| crystal | symmetry | system | theory | remark | theoretical band gap [eV] | observed |
|---|---|---|---|---|---|---|
| fluorite CdF2 | Fm-3m | +2% biaxial strain in the (111) plane, other dimensions held | PBE0@PBE | - | 5.58 | unstrained CdF2 (cubic fluorite, Fm-3m): band gap 8.0 eV |
| alpha-WP<sub>2</sub> | - | uniaxially strained by +1.2% along [001] | DFT-LDA | - | 0.00 | unstrained WP2 (Cmc21): band gap 0 eV (a metal, no gap) |
| Ga<sub>2</sub>Ge<sub>2</sub>S<sub>5</sub> | - | sheet, cell parameters taken from Sc<sub>2</sub>Ge<sub>2</sub>S<sub>5</sub> | r2SCAN meta-GGA | doubtful: the gap is so narrow that the bands may be crossed or inverted | 0.14 | - |
| bcc Mg | - | - | PBE+D3(BJ) | - | 0.00 | Mg (hex, P63/mmc): band gap 0 eV (a metal, no gap) |
| tetragonal LiGaO<sub>2</sub> | P4/mmm | uniaxially strained by -0.8% along [001] | LAK | - | 2.11 | unstrained LiGaO2 (orthorhombic, Pna21): band gap 5.6 eV |
| PbFCl-type BaFI | - | +1.6% [100] uniaxial strain, lateral dimensions fixed | mBJ | - | 4.94 | - |
| Sn<sub>2</sub>S<sub>3</sub>Se | - | sheet | WC | doubtful: the cells may differ in a second way, such as a distortion that only some of them made, so their differences needn't come from the stated change | 1.05 | - |
| trigonal Al<sub>3</sub>InGa<sub>2</sub>N<sub>6</sub> | P3m1 | cell parameters taken from Sc<sub>3</sub>InGa<sub>2</sub>N<sub>6</sub> | AM05 | - | 0.87 | - |
| monoclinic Al<sub>3</sub>B<sub>5</sub>N<sub>8</sub> | Cm | uniaxially strained by +1% along [100] | r2SCAN meta-GGA | - | 3.86 | - |
| monoclinic ScGa<sub>3</sub>O<sub>6</sub> | Cm | - | HSE06 hybrid DFT | - | 4.60 | - |
| trigonal GaAl<sub>2</sub>As<sub>3</sub> | P3m1 | - | GW (G0W0 from LDA) | - | 1.63 | - |
| monoclinic AuP<sub>2</sub>SbSe<sub>6</sub> | C2 | - | HSE06@PBE | - | 1.62 | - |
| cubic Rb<sub>2</sub>S | Fm-3m | cell parameters taken from K<sub>2</sub>S | HSE06 hybrid DFT | - | 3.15 | - |
| trigonal RuCoNiSi<sub>6</sub> | P3m1 | at 1.5 GPa | r2SCAN meta-GGA | - | 0.00 | - |
| monoclinic HfPtS<sub>4</sub> | P2/m | - | HSE06@PBE | - | 1.29 | - |
| rhombohedral InGa<sub>4</sub>Sb<sub>5</sub> | R3m | -1.5% [0001] uniaxial strain, lateral dimensions fixed | DFT-LDA | - | 0.00 | - |
| cubic Na<sub>2</sub>TaNbO<sub>6</sub> | Fm-3m | uniaxially strained by +1% along [110] | HSE06@PBE | - | 3.77 | - |
| KF | Fm-3m | +1.5% uniaxial strain along [111], other dimensions held | HSE06@PBE | - | 8.32 | unstrained KF (rocksalt, Fm-3m): band gap 10.7 eV |
| In3GaAl2N6 | Cm | - | HSE06@PBE | - | 1.83 | - |
| BaSrZr2O6 | P4/mmm | - | HSE06@PBE | - | 5.11 | - |
| PtNi3Ge2Si2 | Pm | +1% uniaxial strain along [001] | GGA-PBEsol | - | 0.00 | - |
| rhombohedral Pb<sub>2</sub>ZrTiO<sub>6</sub> | R3m | +1.6% equibiaxial strain in (0001) | HSE06 hybrid DFT | - | 4.16 | - |
| PbHg2Zn2S5 | Imm2 | - | r2SCAN meta-GGA | - | 1.27 | - |
| trigonal CdSnSTe | P3m1 | - | r2SCAN meta-GGA | - | 0.68 | - |